Calculated properties

formula & symmetry & system & functional & remark & result & experimental value \\
\hline
ordered In$_{0.5}$Al$_{0.5}$N & Pmc2$_{1}$, No. 26 & interstitial sulfur atom & the study of a defect (r2SCAN, against HSE06's band edges) & - & defect formation energy at mid-gap under the most favorable growth conditions 5.00 eV; midgap interstitial formation energy E$_{form}$ relative to the elemental phase 3.59 eV & - \\
Sc2Ge2O7 & Fd-3m & - & r2SCAN+rVV10 & - & shear modulus of elasticity 139 GPa; Young's modulus 350 GPa & - \\
BaLa$_{3}$Te$_{4}$ & Cmmm, No. 65 & - & r2SCAN+rVV10 & - & magnetic moment 0.00 μ_B/atom & - \\
NbBO4 & I41/amd & (101) surface & band alignment (HSE06, as a correction to r2SCAN+rVV10) & about 0.7 eV more on a face of like energy & HSE06 valence band offset E$_{v}$(Si) − E$_{v}$(material) for the most stable surface 2.64 eV & - \\
Ba$_{3}$Si$_{2}$As$_{4}$ & C2/c, No. 15 & - & r2SCAN+rVV10 & - & shear modulus of elasticity 26 GPa; Young's modulus 64 GPa & - \\
NdGa$_{6}$ & P4/nbm, No. 125 & - & r2SCAN+rVV10 & - & volumetric mass density 6.90 g cm⁻³; energy relative to competing phases -27 meV atom⁻¹; total density of states (TDOS) at E$_{F}$ 0.12 per eV per atom & - \\
ZnBeSi2N4 & Pc & no spin & r2SCAN meta-GGA & - & volumetric mass density 4.16 g cm⁻³; cohesive energy 5.36 eV/atom & - \\
CaAu2P4 & Fddd & (117) surface & r2SCAN meta-GGA & perhaps lowered by a distortion & γ$_{surf}$ 0.44 J m⁻² & - \\
Lu$_{31}$YO$_{32}$(O$_{2}$)$_{16}$ & Cm, No. 8 & - & r2SCAN meta-GGA & - & average volume per atom 12.1 Å^3/atom & - \\
CsCuTeS$_{3}$ & P2$_{1}$3, No. 198 & - & HSE06 hybrid DFT & - & calculated minimum direct energy gap 2.79 eV; calculated band gap in the presence of spin-orbit coupling 2.65 eV & CsCuTeS3 (cubic): band gap = 2.15 eV \\
NbAs (niobium arsenide) & I4$_{1}$md, No. 109 & (112) surface & DFT (PBEsol) & - & γ$_{surf}$ 2.09 J m⁻² & - \\
WO(SO$_{4}$)$_{2}$ & P2$_{1}$/c, No. 14 & - & r2SCAN meta-GGA & - & shear modulus of elasticity 7 GPa; Young's modulus 16 GPa & - \\
Sc$_{2}$AsSe (10$\bar{1}$0) & P6$_{3}$/mmc, No. 194 & - & DFT (PBEsol) & - & γ$_{surf}$ 0.93 J m⁻² & - \\
Ti$_{2}$WO$_{6}$ & P$\bar{3}$1m, No. 162 & - & r2SCAN meta-GGA & - & volumetric mass density 6.62 g cm⁻³; energy relative to competing phases 102 meV atom⁻¹; cohesive energy 6.64 eV/atom; total density of states (TDOS) at E$_{F}$ 0.27 per eV per atom & - \\
HoCuGe & P6$_{3}$mc, No. 186 & - & r2SCAN meta-GGA & 4f moments left out & magnetic moment 0.00 μ_B/atom & - \\
beta-gallium(II) sulfide & - & - & HSE06+D3 & - & calculated minimum direct energy gap 2.76 eV; calculated band gap in the presence of spin-orbit coupling 2.18 eV; volumetric mass density 4.05 g cm⁻³; energy relative to competing phases -86 meV atom⁻¹ & smallest direct gap = 2.92 eV (modulated reflectance at room temperature), band gap = 2.5 eV, density = 3.86 g/cm³ (298 K) \\
NiMnV4O12 & C2 & (010) surface & r2SCAN+U & - & γ$_{surf}$ 0.56 J m⁻² & - \\
Mg$_{3}$TeO$_{6}$ (magnesium orthotellurate) & R$\bar{3}$, No. 148 & - & r2SCAN meta-GGA & - & calculated minimum direct energy gap 4.24 eV & - \\
Ta$_{2}$Ni$_{3}$Ru$_{3}$ & P$\bar{6}$m2, No. 187 & - & r2SCAN meta-GGA & the magnetic order is undecided & maximum atomic magnetic moment μ$_{max}$ 0.29 Bohr magnetons; saturation magnetic polarisation J$_{s}$ 0.10 T; magnitude of the spin polarization at the Fermi level 5 %; energy advantage of parallel spin alignment over the best alternative arrangement 3 meV per magnetic atom & - \\
Ba$_{2}$Pb(AsO$_{4}$)$_{2}$ & R$\bar{3}$m, No. 166 & - & HSE06 with spin-orbit coupling & - & minimum direct gap minus fundamental gap from HSE06 with spin-orbit coupling 0.22 eV; HSE06 energy gap without minus with spin-orbit interaction 0.45 eV & - \\
zinc blende ZnS & F$\bar{4}$3m, No. 216 & - & HSE06 hybrid DFT & - & N$_{v}$*K* for holes (HSE06) 2.2; HSE06 hole effective mass along the lightest direction 0.85 m0; HSE06-calculated hole mass m$_{h}$ along the highest-mass direction 0.85 m0; minimum same-k energy spacing between the topmost valence band and the next near the valence band maximum in HSE06 0.00 eV; assured p-type complexity factor at the HSE06 level 2.2; assured hole density-of-states effective mass (HSE06) 1.45 m0 & - \\
AgAl$_{3}$As$_{2}$Te$_{2}$ & Pm, No. 6 & - & r2SCAN+rVV10 & - & enthalpy of formation -0.43 eV/atom & - \\
Sr2ZnS3 & Pnma & Cu on Zn's site & the study of a defect (r2SCAN, against HSE06's band edges) & - & defect formation energy at mid-gap under the most favorable growth conditions -0.23 eV & - \\
SrZn(CO$_{3}$)$_{2}$ & R$\bar{3}$, No. 148 & - & r2SCAN meta-GGA & - & shear modulus of elasticity 32 GPa; Young's modulus 88 GPa & - \\